Calculated properties

compound, symmetry, system, functional, remark, result, lab value
CsRbH2, P4/mmm, -, DFT-PBE, -, C13 -2.24 GPa; C33 42.15 GPa; C44 2.37 GPa; ν_VRH 0.255; isotropic aggregate V_P 2.545 km s⁻¹; aggregate shear-wave velocity V_S 1.460 km s⁻¹, -
VW2MoS8, P3m1, at 1 GPa, PBE+D3(BJ), -, magnetization M 0.06 μB per atom, -
TaCrN2, Imm2, -, MACE-MPA-0 (machine-learned potential), -, atomic volume 9.7 Å^3/atom, -
wurtzite GaP, P63mc, -, GW (G0W0@LDA), -, computed min. direct gap 1.952 eV, "GaP (wurtzite, P63mc): band gap 2.13 eV (nanostructure, 4 K)"
hafnium orthosilicate (HfSiO4), C2, -, DFT-PBE, -, computed min. direct gap 4.573 eV, -
W2MoN3, Amm2, -3% biaxial strain in the (010) plane, MACE-MPA-0 (machine-learned potential), -, "strain-induced change in total energy 49.66 meV atom⁻¹; average in-plane normal stress (+ tensile, − compressive) -28.13 GPa", -
CdHgSSe, P3m1, -, SCAN, doubtful: the gap is so narrow that the bands may be crossed or inverted, computed min. direct gap 0.086 eV, -
SnZrO3, P4mm, -, DFT-r2SCAN, -, calculated density 5.918 g cm⁻³; mean nearest-neighbour (NN) spacing 2.092 angstrom; lattice parameter along the a axis 4.074 angstrom; c 4.360 angstrom; average Sn-site bond length (4 nearest neighbors) 2.420 angstrom, -
GeSi4C5, R3m, -, PET-OMat-S (machine-learned potential), -, atomic volume 10.8 Å^3/atom, -
Li2Mg, Fd-3m, -, DFT-PBEsol, -, D(E) averaged from about 0.2 eV below to about 0.2 eV above E_F 0.532 states/eV per atom, -
AlBN2, P-3m1, at 3 GPa, PET-OMAD-S+D3(BJ) (machine-learned potential), -, atomic volume 11.1 Å^3/atom, -
Mg3ZnS3Se, Pmm2, -3% biaxial strain in the (001) plane, HSE06@PBE, -, computed min. direct gap 3.582 eV, -